- Ag2NiAl3 in P4/mmm: HSE electronic density of states near the Fermi level (within about 0.2 eV) 0.203 states/eV per atom
- Ba2H3Br in P-3m1: WC calculated bandgap 1.9 eV
- lanthanum ditelluride in P21/c: r²SCANh calculated bandgap 0.3 eV
- IrAg2Co3 in P2/m: r²SCAN electronic density of states near the Fermi level (within about 0.2 eV) 0.706 states/eV per atom, near-EF spin polarization -57.93 %, highest spin magnetic moment among all atomic sites 2.127 μ_B
- InBN2 in P-4m2: GGA-PBEsol calculated bandgap 0.8 eV
- GaNiTa in F-43m, ε_biax = -2% in the (001) plane: PET-OMat-S (machine-learned potential) V/N 15 Å^3/atom
- α-bismuth selenide, uniaxial [11-20] strain of +2.4%: HSE06+D3(BJ) (remark: without LO-TO splitting) top zone-centre optical mode 188 1/cm [experimental value: unstrained Bi2Se3 (rhombohedral, R-3m): highest zone-centre phonon = 174 cm⁻¹ (Raman spectroscopy)]
- In2Ga2AsSb3 in Pmm2: LDA enthalpy of formation -0.1 eV atom⁻¹